{"compound": "bcc Fe(001) surface", "space_group": "Im-3m, No. 229", "system": "9.8 Å thick film", "method": "AM05", "density of states within about 0.2 eV of the Fermi level [states/eV per atom]": 1.178, "spin polarisation near the Fermi level [%]": -13.78, "largest spin moment on one atom [μB]": 3.073}
{"compound": "CuNi(001) surface", "space_group": "C2/m, No. 12", "system": "8.4 Å thick film", "method": "AM05", "density of states within about 0.2 eV of the Fermi level [states/eV per atom]": 1.242}
{"compound": "PtTe", "space_group": "R-3m, No. 166", "system": "freestanding sheet, number of layers: 1", "method": "DFT (LDA)", "density of states within about 0.2 eV of the Fermi level [states/eV per atom]": 0.612}
{"compound": "epsilon-FeSi-type NiSi(001) surface", "system": "6.7 Å thick film", "method": "DFT-PBEsol", "density of states within about 0.2 eV of the Fermi level [states/eV per atom]": 0.378}
{"compound": "Cu2LaSi2(100) surface", "space_group": "I4/mmm, No. 139", "system": "6.2 Å thick film", "method": "r²SCAN+rVV10", "density of states within about 0.2 eV of the Fermi level [states/eV per atom]": 0.493}
{"compound": "ZnCu4(110) surface", "space_group": "I4/m, No. 87", "system": "8.2 Å thick film", "method": "revPBE", "density of states within about 0.2 eV of the Fermi level [states/eV per atom]": 0.309}
{"compound": "PtSeTe", "space_group": "P3m1, No. 156", "method": "rev-vdW-DF2", "density of states within about 0.2 eV of the Fermi level [states/eV per atom]": 0.319}
{"compound": "CdI2-type FeBr2", "space_group": "P-3m1, No. 164", "method": "r²SCAN+rVV10", "density of states within about 0.2 eV of the Fermi level [states/eV per atom]": 0.839, "mean Fermi velocity [10⁵ m/s]": 1.539, "spin polarisation near the Fermi level [%]": -100, "largest spin moment on one atom [μB]": 3.579, "expt.": "ordered moment = 4.4 μB (CdI2-type, for Fe)"}
{"compound": "C49 ZrSi2(001) surface", "system": "7.3 Å thick film", "method": "DFT-r2SCAN", "density of states within about 0.2 eV of the Fermi level [states/eV per atom]": 0.363}
{"compound": "NiGe", "system": "(100)-cut slab, approximately 8 Å thick, with Al on the outermost Ge sites", "method": "DFT (LDA)", "remark": "doubtful", "density of states within about 0.2 eV of the Fermi level [states/eV per atom]": 0.545}
{"compound": "NbTa2Si6", "space_group": "C222, No. 21", "method": "DFT (LDA)", "density of states within about 0.2 eV of the Fermi level [states/eV per atom]": 0.359}
{"compound": "NiAs-type CrSb(10-10) surface", "system": "6.8 Å thick film", "method": "DFT-PBEsol", "density of states within about 0.2 eV of the Fermi level [states/eV per atom]": 0.582, "spin polarisation near the Fermi level [%]": 48.73, "largest spin moment on one atom [μB]": 2.965}